First-principles data

r2SCAN meta-GGA predicts that Os2RuNb3Ge3 (Ima2, #46) has a volume per atom of 15.5 Å³/atom.
r2SCAN+rVV10 gives Cs2Po (Pnma) a volume per atom of 51.0 Å³/atom.
r2SCAN meta-GGA predicts that Be7Co2Si2 (P3m1, #156) has a volume per atom of 8.7 Å³/atom.
r2SCAN meta-GGA gives Ca2Cu15Ag2 (R-3m) a volume per atom of 14.1 Å³/atom.
DFT (PBE) gives Nb4SiSb2 (I4/mcm, #140) a volume per atom of 19.3 Å³/atom.
r2SCAN+rVV10 gives CdBaO2 (P3121, #152) a volume per atom of 19.3 Å³/atom. Experimentally, CdBaO2 (Pnma) has a volume of 16.86 Å³/atom (diffraction).
r2SCAN+rVV10 gives FeBa2As2 (Ibam, #72) a volume per atom of 29.6 Å³/atom.
r2SCAN+U+rVV10 gives MnF2·H2O (Amm2, #38) a volume per atom of 10.0 Å³/atom.
r2SCAN+D4 gives NbO2I (Pnma, #62) a volume per atom of 19.6 Å³/atom.
r2SCAN+rVV10 predicts that Si(BO3)F (R3) has a volume per atom of 14.4 Å³/atom.
r2SCAN+rVV10 predicts that NaBiO2 (Cc) has a volume per atom of 15.2 Å³/atom. When NaBiO2 (C2/c) is measured, the volume is 15.60 Å³/atom (diffraction).
r2SCAN+rVV10 predicts that AgTe3I (Pma2, #28) has a volume per atom of 34.7 Å³/atom. As measured, AgTe3I (Pmna) has a volume of 33.55 Å³/atom (diffraction).
DFT (PBE) predicts that beta-silylpotassium (Pnma, #62) has a volume per atom of 16.6 Å³/atom. When it is measured, the volume is 16.26 Å³/atom (diffraction).
r2SCAN meta-GGA gives Zr4GdN5 (P4/nmm, #129) a volume per atom of 12.7 Å³/atom.
r2SCAN+rVV10 gives In2HgSeS3 (R-3m, #166) a volume per atom of 23.9 Å³/atom.
r2SCAN meta-GGA predicts that MnNiRuSb (F-43m) has a volume per atom of 14.6 Å³/atom.
r2SCAN+D4 gives CON2S2 (C2/c) a volume per atom of 16.6 Å³/atom.
r2SCAN meta-GGA gives LiSc2Rh (Fm-3m) a volume per atom of 17.5 Å³/atom.
r2SCANh predicts that Ac3BN4 (R-3c, #167) has a volume per atom of 16.9 Å³/atom.
r2SCAN+rVV10 predicts that Ba3Sr2Cl9 (P-4) (no spin) has a volume per atom of 30.8 Å³/atom.
r2SCAN+rVV10 gives Ba3Tb8C4Cl14 (P-3) a volume per atom of 25.4 Å³/atom.
r2SCAN+U gives V2O5 (vanadia) (Fdd2, #43) a volume per atom of 18.2 Å³/atom. Experiment gives V2O5 (Pmmn) a volume of 12.65 Å³/atom (diffraction).
r2SCAN meta-GGA gives AuPdSb4 (P2/m, #10) a volume per atom of 25.2 Å³/atom.
HSE06 hybrid DFT gives Cs2RbTaS4 (P21/c) a volume per atom of 36.0 Å³/atom.